Simulation summary

Compound; Symmetry; System; Method; Cell volume per atom [Å^3/atom]; lab value
SmAgUO5; P21/c; -; DFT (r2SCAN); 14.6; -
Cu1 F2 Hf1; P-4; -; DFT (r2SCAN); 13.3; -
Ga1 La1 Mg2 O5; P1; -; DFT (r2SCAN); 11.1; -
Cu3 Nb2 O8; P-1; -; r²SCAN+U; 11.5; -
Si3 W7; I422; -; DFT (r2SCAN); 14.7; -
Co1 Hf1 S3; P21/m; -; r²SCAN+rVV10; 20.7; -
Cu5 O4 Sc1; P21/c; -; DFT (r2SCAN); 13.0; -
Be2 Cu2 O5; P1; -; DFT (r2SCAN); 9.7; -
Al12 B36 Ga25; P-1; without spin polarization; DFT (r2SCAN); 12.6; -
AuPSe4; P-1; -; rev-vdW-DF2; 28.3; -
Er1 Ni2 O5 Sc1; Cmc21; -; r²SCAN+U; 10.6; -
B2 Co1 O6 Y1; C2; -; r²SCAN+U; 10.6; -
Cu1 O3 Pr1; Pnma; without spin polarization; r²SCAN+U; 12.5; -
SnSi5; P2/m; -; DFT (r2SCAN); 22.5; -
Cu2 Mg1 S5 Y2; I4/mmm; -; r²SCAN+rVV10; 20.0; -
Fe3CoB2; Fmm2; -; r²SCAN+rVV10; 8.9; -
Hf1 O6 W2; P42/mnm; -; DFT (r2SCAN); 11.6; -
Ca2 Ge5 La3; Cmcm; -; DFT (r2SCAN); 26.1; -
YMo2N5; C2; -; r²SCAN+rVV10; 10.7; -
MgB8H6; C2/m; -; DFT (r2SCAN); 14.1; -
Cu1 O3 Zn3; Cmc21; -; DFT (r2SCAN); 12.0; -
C1 Mg2 N4 Ti1; I-4m2; -; r²SCAN+rVV10; 12.8; -
O6 Ru1 Y2; Pbca; -; DFT (r2SCAN); 12.7; -
MnSi2B2O8; P-1; -; r²SCAN+U; 9.9; -
Fe1 O5 V2; P-1; -; r²SCAN+U; 12.2; -
Pd2HfTaSe6; C2/m; -; r²SCAN+rVV10; 22.8; -
C1 Cl6 Ho1; P2/m; -; r²SCAN+rVV10; 27.4; -
Mn6IrAl; Amm2; -; DFT (r2SCAN); 14.2; -
tetragonal Rh2CoSb; -; -; DFT (r2SCAN); 14.6; -
Hf1 Mo1 Se6 Ta1; C2; -; r²SCAN+rVV10; 23.2; -
Ir2 O6 Ru1; P42/mnm; -; DFT (r2SCAN); 10.6; -
lammerite (Cu3(AsO4)2); P21/c; -; PBE0; 11.5; volume = 11.85 Å³/atom (diffraction)